DFT results

Sn3S2Se4 [No. 146] by GW (G0W0 from PBE) → calculated min. direct gap 1.375 eV
ScNbO4 (scandium niobate) [No. 4], on the lattice of YNbO4 by GGA-PBE → calculated min. direct gap 2.868 eV [expt.: unstrained ScNbO4 (monoclinic wolframite-type, P2/c): band gap 4.8 eV (powder, UV-vis diffuse reflectance)]
Sr2SnZrO6 [No. 25], at 8 GPa by GGA-PBE → calculated min. direct gap 3.374 eV
cassiterite (tin dioxide), +1.5% biaxial strain in the (001) plane by RPBE → calculated min. direct gap 0.423 eV [expt.: unstrained SnO2 (rutile, P42/mnm): band gap 3.7 eV (0 K)]
rhombohedral SbI3 [R-3], +3% biaxial strain in the (0001) plane by HSE06@PBE → calculated min. direct gap 2.519 eV [expt.: unstrained SbI3 (R-3): band gap 2.3 eV]
CdI2-type hafnium diselenide by GW (G0W0 from PBE) → calculated min. direct gap 2.081 eV [expt.: smallest direct gap 2.02 eV (1T, reflectivity)]
4H-silicon carbide [No. 186], -3% biaxial strain in the (0001) plane by HSE06@PBE → calculated min. direct gap 4.294 eV [expt.: unstrained SiC (3C, F-43m): smallest direct gap 6.0 eV (298 K)]
antifluorite Na2Se [Fm-3m], +2% biaxial strain in the (110) plane, other dimensions held by GLLB-SC → calculated min. direct gap 4.670 eV
NaNbO3 (sodium niobate) [No. 38] by GGA-PBE → calculated min. direct gap 2.917 eV [expt.: NaNbO3 (Pbcm): smallest direct gap 4.45 eV (295 K, spectroscopic ellipsometry)]
AlIn3As4 [No. 215], on the lattice of AlIn3P4 by r²SCAN → calculated min. direct gap 1.351 eV
3R-copper indium oxide by GLLB-SC → calculated min. direct gap 2.021 eV
CsPbFBr2 [P4/mmm], -0.75% uniaxial strain along [110] by PBE0@PBE → calculated min. direct gap 3.000 eV